Calculated properties

crystal  space group  system  method  remark  result  experiment
S$_5$SeSn$_3$TaTe$_2$  Pm  -  HSE06 hybrid DFT  doubtful: it includes the strain energy of another functional's geometry  ΔH$_f$ -0.45 eV atom⁻¹  -
Rb2SrCd2S4  C2/m  -1% biaxial strain in the (001) plane  r2SCAN meta-GGA  without LO-TO splitting  ω$_{max}$(Γ) 299 1/cm  -
K$_2$RbSe$_4$Ta  I$\bar{4}$2m  -  MACE-MPA-0 (machine-learned potential)  -  ΔH$_f$ -1.11 eV atom⁻¹  -
ordered CaGa$_{0.5}$Al$_{0.5}$  Cmcm  -  PET-OMAD-S (machine-learned potential)  without LO-TO splitting  ω$_{max}$(Γ) 317 1/cm  -
HfNi$_2$Pt  P4/mmm  -  r2SCAN meta-GGA  -  atomic volume 13.8 A^3/atom  -
LaNiO$_2$  P4/mmm  biaxially strained by -3% in the (100) plane, cell otherwise fixed  LDA (VWN)  -  near-Fermi-level density of states (DOS, window half-width ≈ 0.2 eV) 0.305 states/eV per atom; mean Fermi velocity ⟨v$_F$⟩ 5.013 10⁵ m/s; max. atomic spin moment m$_s$ 0.000 Bohr magnetons  -
MgPt$_2$SrZr  I$\bar{4}$m2  -  HSE06 hybrid DFT  -  lowest Γ-point phonon frequency excluding acoustic modes (imaginary reported as negative) 93.48 1/cm  -
AsGa$_4$P$_2$Sb  I$\bar{4}$  -  DFT (PBEsol)  doubtful  static dielectric constant ε$_0$ 15.4  -
S  C222$_1$  -  PET-MAD-S 1.6+D3(BJ) (machine-learned potential)  without LO-TO splitting  ω$_{max}$(Γ) 543 1/cm  S (orthorhombic S8, Fddd): highest zone-centre phonon 470 cm⁻¹ (powder, Raman)
Cu$_3$RuY$_4$  P4/mmm  -  DFT (PBEsol)  -  near-Fermi-level density of states (DOS, window half-width ≈ 0.2 eV) 0.654 states/eV per atom; arithmetic mean of the Voigt and Reuss shear moduli 39.40 GPa; polycrystalline Young's modulus (Hill) 102.6 GPa; C$_{11}$ 146.6 GPa; C$_{12}$ 57.39 GPa; C$_{13}$ 60.39 GPa  -
Ba3MoO6  C2/m  +1.5% biaxial strain in the (001) plane  r2SCAN meta-GGA  without LO-TO splitting  ω$_{max}$(Γ) 755 1/cm  -
Al$_2$Ni$_3$Si  P4/mmm  -  BEEF-vdW  -  near-Fermi-level density of states (DOS, window half-width ≈ 0.2 eV) 0.347 states/eV per atom  -
Cd$_4$MgSe$_5$TeZn  Cm  biaxially strained by -3% in the (001) plane, cell otherwise fixed  PET-OMat-S (machine-learned potential)  -  lowest Γ-point phonon frequency excluding acoustic modes (imaginary reported as negative) 28.27 1/cm  -
Mg2Hg2S3Se  R3m  -3% biaxial strain in the (11-20) plane  MACE-MPA-0 (machine-learned potential)  -  lowest Γ-point phonon frequency excluding acoustic modes (imaginary reported as negative) 17.19 1/cm  -
In3NPAs  P3m1  -  SCAN  doubtful: it includes the strain energy of another functional's geometry  ΔH$_f$ -0.06 eV atom⁻¹  -
TiCr2CN2  P3m1  -  DFT (PBEsol)  -  net magnetization 0.04 μ_B/atom  -
ordered Mg$_{0.75}$Hg$_{0.25}$Te  P$\bar{4}$3m  under 6 GPa  PET-OMAD-S (machine-learned potential)  -  atomic volume 29.7 A^3/atom  -
pyrite-type SnO2  Pa-3  -0.5% uniaxial strain along [111]  HSE06 hybrid DFT  -  atomic volume 10.9 A^3/atom  unstrained SnO2 (P42/mnm): volume 11.91 Å³/atom (diffraction)
AsKLi$_6$O$_6$  R$\bar{3}$m  -  PET-OMAD-S (machine-learned potential)  -  C$_{44}$ 62.09 GPa; Poisson's ratio (Voigt–Reuss–Hill average) 0.255; longitudinal sound velocity v$_l$ (polycrystalline) 7.177 km s⁻¹; aggregate shear-wave velocity V$_S$ 4.116 km s⁻¹; elastic-constant Debye temperature T$_D$ 646.8 K  -
Cu$_2$S$_3$Sn  Imm2  -  HSE06 hybrid DFT  -  ΔH$_f$ -0.44 eV atom⁻¹  Cu2S3Sn (Cc): formation enthalpy -264 kJ/mol (from its formation enthalpy from sulphides)
NbW  Cmmm  under 10 GPa  DFT (PBEsol)  -  resistivity ρ at 300 K 3.8 μΩ cm  -
C$_6$MoRuSi$_4$  P3m1  -  r2SCAN meta-GGA  without LO-TO splitting  ω$_{max}$(Γ) 816 1/cm  -
At$_2$CsFr  P4/mmm  (001) plane strained biaxially by +0.8%  PET-MAD-S 1.6 (machine-learned potential)  -  atomic volume 59.3 A^3/atom  -
O$_4$Sr$_3$Zn  Cmmm  -  MACE-MPA-0 (machine-learned potential)  -  lowest Γ-point phonon frequency excluding acoustic modes (imaginary reported as negative) -91.70 1/cm  -